Simulation summary

Formula & Space group & Case & Method & Remark & Calculated bandgap energy [eV] & expt. \\
\hline
Al3Fe4Ge & P4/mmm & - & PBEsol+DMFT & - & 0.00 & - \\
GaP5 & C2/c & at 6 GPa & TASK & - & 0.00 & - \\
A15 V3Sn & Pm-3n & -3.6% uniaxial strain along [111] & r2SCAN+SOC & - & 0.00 & unstrained V3Sn (A15, Pm-3n): band gap 0 eV (a metal, no gap) \\
PbPt6Ta & Amm2 & -0.5% (100) biaxial strain & hybrid DFT (HSE06) & - & 0.00 & - \\
As2FeNaO6 & R3 & - & DFT-PBEsol & not the ground state & 0.36 & - \\
Al2Cu2Ru & I4/mmm & in the Al2CoCu2 lattice & DFT (r2SCAN) & - & 0.00 & - \\
YGe3 & Cmcm & - & DFT (r2SCAN) & - & 0.00 & - \\
C18H22As2O4 & P-1 & - & r2SCAN+D3(BJ) & - & 2.94 & - \\
Sc3CoPt2 & P4/mmm & -0.75% biaxial strain in the (001) plane & OFR2 & - & 0.00 & - \\
FeO4 & I-42m & in the RuO4 lattice & GLLB-SC & - & 1.97 & - \\
O2W & Pbcn & - & hybrid DFT (HSE06) & - & 0.00 & - \\
GeS2Se2Sn & Cm & - & HSE06+D3(BJ) & - & 1.12 & - \\
S2Sn & R-3m & +1.5% biaxial strain parallel to (10-10), zero out-of-plane strain & HSE06+D3(BJ) & - & 2.20 & S2Sn (P-3m1): band gap 2.2 eV (n-type) \\
CsCl-type BrCs & - & -0.8% (110) biaxial strain & EV93 & - & 5.28 & unstrained BrCs (CsCl type, Pm-3m): band gap 7.3 eV (mostly low-temperature values) \\
ScGe2 & Cmcm & - & HISS & - & 0.00 & band gap 0 eV (a metal, no gap) \\
SiF4 & I-43m & at 2 GPa & HSE06+D3(BJ) & - & 10.33 & - \\
Mg2GeO4 & Fd-3m & at 5 GPa & HLE17 & - & 4.34 & Mg2GeO4 (spinel, Fd-3m): optical gap 5.1 eV (film, spectroscopic ellipsometry) \\
HfNbSn2TaZr & C2 & - & hybrid DFT (HSE06) & - & 0.00 & - \\
Ag3Cu4Rh & P2/m & +2.4% biaxial strain parallel to (001), zero out-of-plane strain & hybrid DFT (HSE06) & - & 0.00 & - \\
PuBi & Fm-3m & - & DFT (r2SCAN) & - & 0.00 & - \\
CoFeZn2Zr8 & I4/mmm & - & DFT (r2SCAN) & - & 0.00 & - \\
GdHS & P4/nmm & - & hybrid DFT (HSE06) & - & 0.34 & - \\
Cd2MgO5Zn2 & I-4m2 & -0.8% (001) biaxial strain & hybrid DFT (HSE06) & - & 1.91 & - \\
AlGeSb & P-3m1 & - & hybrid DFT (HSE06) & - & 0.00 & - \\
C3HClTe3 & P21/c & at 2 GPa & r2SCAN+D3(BJ) & - & 0.86 & - \\
Pu & Fddd & - & HISS & doubtful: it relaxed to a cell whose proportions differ from the given one's by over 8% & 0.00 & band gap 0 eV (γ, orthorhombic, metallic, no gap) \\
C3Si2 & Imma & +0.8% (010) biaxial strain & rVV10 & - & 0.00 & - \\
Al4Ga3InN8 & P3m1 & at 3 GPa & hybrid DFT (HSE06) & - & 2.66 & - \\
Cd6Mg2Se5Te3 & P3m1 & - & hybrid DFT (HSE06) & - & 1.12 & - \\
keatite (O2Si) & - & [110] axis strained by -4.5%, remaining dimensions unchanged & hybrid DFT (HSE06) & - & 7.56 & unstrained O2Si (phase not stated): band gap 9.0 eV (indirect) \\
K2LiSb & Cmcm & - & WC & - & 0.85 & - \\
Ti2Cu3Ni & Cmmm & on the lattice of Ti2Cu3Al & BLYP & - & 0.00 & - \\